With PBE, we obtain for chalcopyrite CuAlS₂ a lowest Γ-point phonon frequency excluding acoustic modes (imaginary reported as negative) of 79.40 1/cm.

With PBEsol, we obtain for Ta4CN (P-3) a density of 15.55 g/cm^3, an avg. NN distance rNN of 2.155 Å, an a-axis lattice constant of 5.316 Å and a lattice parameter c of 9.812 Å.

Calculations on TiSiC₂ (P6₃mc, No. 186) with PBEsol yield a formation energy of -0.1 eV per atom.

Calculations on Mo₂S₂SeTe (P3m1, No. 156) (under biaxial strain of -2% in the (0001) plane) with GW (G0W0@PBE) yield a theoretical direct gap Eg,dir of 1.561 eV.

Calculations on Ga₄N₃As (Pmm2, No. 25) with LDA yield a density of 6.192 g/cm^3, an avg. NN distance rNN of 2.009 Å, an a-axis lattice constant of 3.298 Å, a cell parameter along the b axis of 6.826 Å, a lattice parameter c of 4.716 Å and a ⟨d⟩ from the N site to its 4 NNs of 1.975 Å.

With HSE06, we obtain for TiSn₃S₈ (R3̄m, No. 166) (uniaxial strain ε = +3% along [112̄0]) a theoretical bandgap energy of 1.2 eV.

With PBE+U, we obtain for GdFe₄Zn₄Al₄ (I4/mmm, No. 139) a formation energy of -0.2 eV per atom.

With r²SCAN+D3(BJ), we obtain for SnBr₄ (P2₁/c, No. 14) a theoretical direct gap Eg,dir of 2.979 eV.

With GFN1-xTB (tight binding), we obtain for In2GaAlN4 (P3m1) (-1.6% biaxial strain in the (0001) plane) an energy relative to the unstrained structure of 3.879 meV atom⁻¹ and an average in-plane normal stress (+ tensile, − compressive) of -2.677 GPa.

Calculations on YGa₅N₆ (P3m1, No. 156) with r2SCAN yield a theoretical direct gap Eg,dir of 2.111 eV.

With PBEsol, we obtain for HfCo₂ (Fd3̄m, No. 227) (remark: doubtful) a net magnetic moment μ of 0.1 μB per atom.

With PBE, we obtain for MgSiAs₂ (P3m1, No. 156) a formation energy of -0.1 eV per atom.

With PBE, we obtain for Cd₂SnGeO₆ (R3, No. 146) a theoretical direct gap Eg,dir of 1.178 eV.

Experiment gives TiRu (Pm-3m) a volume of 14.42 Å³/atom (diffraction). With r²SCAN+rVV10, we obtain for TiRu (P4/nmm, No. 129) a V/N of 15 Å³ per atom.

With PBEsol, we obtain for Au₂Si (P6₃/mmc, No. 194) a formation energy of 0.2 eV per atom.

With EAM (force field), we obtain for Co₂PtPd (P4/mmm, No. 123) a bulk elastic modulus of 210 GPa.

With PBE, we obtain for TaP (I41md) a V/N of 16 Å³ per atom.

Calculations on ordered Cs₀.₅K₀.₅Br (P3̄m1, No. 164) (under biaxial strain of -0.75% in the (0001) plane) with HSE06+D3(BJ) yield a theoretical direct gap Eg,dir of 5.549 eV.

Measurements on unstrained Hf0.5Ti0.5O2 (Pbcn) find a density of 7.21 g/cm³. With PBEsol, we obtain for ordered Hf₀.₅Ti₀.₅O₂ (P2₁, No. 4) (under biaxial strain of -0.8% in the (001) plane) an a-axis lattice constant of 4.906 Å, a cell parameter along the b axis of 4.993 Å, a lattice parameter c of 5.142 Å, a density of 7.754 g/cm^3, an avg. NN distance rNN of 1.977 Å and a shortest Hf nearest-neighbour distance of 2.020 Å.

Calculations on TaNbO₅ (Pm, No. 6) with r2SCAN (remark: doubtful: it includes the strain energy of another functional's geometry) yield a formation energy of -2.9 eV per atom.

With MACE-MPA-0 (machine-learned potential), we obtain for Pt₇Rh (P4/mmm, No. 123) a V/N of 16 Å³ per atom.

In experiments on MgLiN (alloy, Fm-3m), the band gap is 3.2 eV (photoacoustic spectroscopy). With HSEsol, we obtain for MgLiN (F-43m) a theoretical direct gap Eg,dir of 3.423 eV.

With PBEsol, we obtain for ScInAl₂N₄ (P2/m, No. 10) a bulk elastic modulus of 223 GPa.

With PET-OMat-S (machine-learned potential), we obtain for Cr₃ZnN (Pm3̄m, No. 221) a V/N of 11 Å³ per atom.